## Ti2B2C (R-3m), (01-15) surface
r²SCAN results
work function: 4.39 eV

## Ti2VO6 (P42/mnm), gap: HSE06, wavelength: 193, period: 100, width: 30, height: 150
an index that was given by hand results
remark: with an index that was given by hand
wire-grid polarisation extinction ratio for 193 nm light: 53.1 dB
optical transmission through the wire-grid polarizer (WGP) at 193 nm: 28 %
optical constant n of the film at a wavelength of 193 nm: 2.19
imaginary refractive index k of the film at 193 nm: 1.18

## CuZn2Au3Si2Te8 (P-4)
HSE06 results
computed E_gap: 0.91 eV

## CuBe3Al2 (P63/mmc)
r²SCAN results
density: 3.69 g/cm^3
energy relative to the most stable decomposition products: 34 meV/atom
energy of cohesion: 3.82 eV/atom
electronic DOS g(EF): 0.20 per eV per atom

## TlCuPTeSe2 (P21/c)
r²SCAN results
compression modulus: 20 GPa

## Pb3Cd2O8 (P63mc)
r²SCAN results
mean atomic volume: 14.9 Å³ per atom

## Li3Ta3W2Fe5Ge5 (C2)
r2SCAN+rVV10 results
compression modulus: 205 GPa

## NaScB4 (P6/mmm)
r²SCAN results
shear elastic modulus: 88 GPa
elastic modulus (E): 212 GPa

## WIrPt (Imm2)
r²SCAN results
mean atomic volume: 14.9 Å³ per atom

## Cs2Rb8Cr11Te16 (Cm)
r²SCAN results
shear elastic modulus: 7 GPa
elastic modulus (E): 18 GPa

## MgZn3O4 (Pmn21)
HSE06 results
computed minimum direct energy gap: 3.21 eV
measured: MgZn3O4 (alloy, P63mc): band gap = 3.83 eV (film, optical absorption)

## Os7RhSi8 (R3)
r²SCAN results
density: 12.82 g/cm^3
energy relative to the most stable decomposition products: 40 meV/atom
energy of cohesion: 6.62 eV/atom
electronic DOS g(EF): 0.40 per eV per atom

## Sr2HoMoO6 (P21/c)
r2SCAN+U results
remark: 4f moments left out
net magnetization: 0.10 μB per atom

## Zr6InSb (Pm-3)
r²SCAN results
compression modulus: 105 GPa

## BaIn4Te7 (Pmn21)
r2SCAN+rVV10 results
E_form: -0.69 eV/atom

## AgP2 (P21/c)
r2SCAN+rVV10 results
net magnetization: 0.00 μB per atom

## InAs (Pa-3), temperature: 300, grain: 50
Boltzmann equation in PET-MAD, on a structure that the potential relaxed and DFT didn't results
coherence (tunnelling) conductivity normalised to total κL at 300 K (BTE, MLIP force constants): 1.38 %
four-phonon scattering rate normalized to the total rate for heat-carrying phonons at 300 K (BTE with MLP force constants): 12.1 %
phonon mean-free-path at a normalised accumulated thermal conductivity of 0.5 at 300 K (Peierls–Boltzmann equation, ML interatomic potential): 295.1 nm
lattice thermal conductivity κa at 300 K (Boltzmann transport, ML potential): 10.98 W m-1 K-1
b-axis lattice thermal conductivity at 300 K (machine-learned interatomic potential, phonon BTE): 10.98 W m-1 K-1
κL along c at 300 K (MLIP-BTE): 10.98 W m-1 K-1
measured: InAs (F-43m): thermal conductivity = 0.26 W/(cm K), or 26 W/(m K) (300 K); InAs (zincblende, F-43m): thermal conductivity = 0.27 W/(cm K)

## ordered ScTe0.5Se0.5 (R3m)
r²SCAN results
E_form: -1.57 eV/atom

## Zn3Ge2Te5 (R3m)
HSE06 results
computed minimum direct energy gap: 1.60 eV
computed band gap with SOC: 1.36 eV

## Li2La2Pr4Ga (I4/mmm)
r²SCAN results
shear elastic modulus: 17 GPa
elastic modulus (E): 42 GPa

## LaYO2(O2) (Cm)
DD-r2SCANH with spin-orbit coupling results
bandgap difference (lowest direct − fundamental, DD-r2SCANH): 0.04 eV

## LiInS2 (Fd-3m)
r²SCAN results
mean atomic volume: 18.8 Å³ per atom
measured: LiInS2 (Pna21): volume = 22.43 Å³/atom (diffraction)

## Sc4AsSe4 (I4/m)
r²SCAN results
computed E_gap: 0.00 eV

## CaAuSn (F-43m)
r2SCAN, from the optical spectrum results
Drude plasma energy ħω_p: 4.54 eV